DFT results

- Rb2LiGaF6 (space group Fm-3m, No. 225): r2SCAN meta-GGA static εr 8.9
- Hg6(PF6)Te4F3 (space group R3, No. 146), gap: HSE06, wavelength: 589, thickness: 500: HSE06 (with r²SCAN's spin-orbit coupling added) calculated E_gap with SO coupling 3.58 eV, calculated difference between the minimum direct and fundamental band gaps including spin–orbit coupling 0.02 eV
- Sr2BiVO6 (space group Cmc21, No. 36): r²SCAN, for one domain at 0 K magnitude of d33 along [001] 0.1 pC/N
- Cd2SiS4 (space group I-42m, No. 121): r2SCAN meta-GGA magnetic moment per atom 0.00 μ_B/atom
- Ba2Pd (space group R-3m, No. 166): r2SCAN meta-GGA logarithmic average phonon frequency ω_log in r2SCAN 6.1 meV, λep⟨(ħω)²⟩ with the r²SCAN functional 7 meV²
- YbCdPb (space group P-62m, No. 189): r2SCAN meta-GGA Drude plasma frequency calculated with r2SCAN 1.73 eV, phonon-limited resistivity at 77 K from the Ziman formula (r2SCAN) 16.86 μΩ·cm, r2SCAN phonon-limited TCR at 300 K 0.339 % per K, τ_Drude (300 K, r2SCAN) 22.2 fs, ratio of the largest to the smallest principal resistivity 1.83, electron-phonon resistivity at 300 K along the direction of highest conductivity 51.31 μΩ·cm
- LaIr2Si2 (space group I4/mmm, No. 139): DFT (PBEsol) atomic volume 17.2 A^3/atom; vs lab value: volume = 17.18 Å³/atom (diffraction)
- Au2HgP2 (space group Cmcm, No. 63): r²SCAN+rVV10 magnetic moment per atom 0.00 μ_B/atom
- monoclinic sodium metathioantimonite: HSE06 hybrid DFT calculated band gap Eg 1.39 eV; vs lab value: optical gap = 1.73 eV (at room temperature, by diffuse reflectance, on a powder)
- Hg6TlIn4 (space group P4/mmm): r2SCAN meta-GGA magnetic moment per atom 0.00 μ_B/atom
- WTcRuGa (space group F-43m, No. 216): DFT (PBEsol) ρ(300 K) for 8 nm × 8 nm wire 50.6 μΩ·cm
- Ir2S3 (space group R-3c): r2SCAN meta-GGA mass density 9.74 g cm⁻³, energy relative to competing phases -19 meV per atom, cohesive energy 5.13 eV atom⁻¹; vs lab value: Ir2S3 (Pbcn): cohesive energy = 5.06 eV per atom; Ir2S3 (orthorhombic, Pbcn): density = 10.2 g/cm³ (298 K)
- PuCl2 (space group P42/mnm): r²SCAN+rVV10 calculated minimum direct energy gap 0.61 eV
- CaSn2 (space group P-3m1, No. 164): r2SCAN meta-GGA atomic volume 30.4 A^3/atom
- thallous fluoride (TlF) (space group F-43m, No. 216): r2SCAN meta-GGA electronic part of the relative permittivity (εel) 3.32
- Mg2Ir5ZnB2 (space group P4/mbm): r2SCAN meta-GGA ΔHf -0.51 eV atom⁻¹
- TiGaPo (space group P4/nmm, No. 129): r²SCAN+rVV10 mass density 8.62 g cm⁻³, energy relative to competing phases 161 meV per atom, cohesive energy 3.83 eV atom⁻¹, density of states at the Fermi level 0.51 per eV per atom
- Zn2AlSbSe2 (space group Imm2, No. 44): a calculation of effective masses (r²SCAN on HSE06's structure, without spin-orbit coupling) (remark: or more) highest hole effective mass in any crystal direction 50 mₑ
- Mg2PtSb (space group F-43m): r²SCAN, from the optical spectrum free-carrier plasma frequency ωp 5.47 eV
- As2Te2Se (space group R-3m): HSE06 hybrid DFT calculated band gap Eg 0.78 eV; vs lab value: As2Te2Se (amorphous): optical gap = 0.89 eV (optical absorption edge)
- strontium magnesium niobate (Sr3MgNb2O9) (space group P-3m1, No. 164): r2SCAN meta-GGA atomic volume 12.8 A^3/atom
- dipotassium pentafluoroaluminate (K2AlF5) (space group P4/mmm, No. 123): r2SCAN meta-GGA mass density 2.59 g cm⁻³, energy relative to competing phases 10 meV per atom, cohesive energy 4.73 eV atom⁻¹; vs lab value: K2AlF5 (K2AlF5-2, orthorhombic Pbcn): density = 2.959 g/cm³ (single crystal, 293 K, X-ray density, single-crystal X-ray diffraction)
- HfBe5 (space group P6/mmm): r2SCAN meta-GGA r2SCAN square-wire resistivity ρ (w = 8 nm, T = 300 K) 50.8 μΩ·cm
- KCuBeSiSe4 (space group Ama2, No. 40): HSE06 hybrid DFT calculated minimum direct energy gap 2.35 eV